Crystal & Symmetry & System & Functional & Remark & Result & experiment \\
\hline
tetragonal LuNaSSe & I4$_{1}$md & +1.5% uniaxial strain parallel to [110] & GGA-PBE & - & static dielectric constant κ 24.6 & - \\
AgInTe2 & I-42d & - & PET-MAD-S 1.6 (machine-learned potential) & - & average volume per atom 34.0 Å3/atom & volume = 33.02 Å³/atom (diffraction) \\
periclase (MgO) & - & +1% uniaxial strain parallel to [111] & PET-MAD-S 1.6 (machine-learned potential) & - & elastic strain energy 1.071 meV atom⁻¹; uniaxial stress (+ tensile, − compressive) 3.624 GPa & - \\
CsCl-type MnPt & - & - & WC & not the ground state & total magnetic moment per atom 2.20 μB per atom & - \\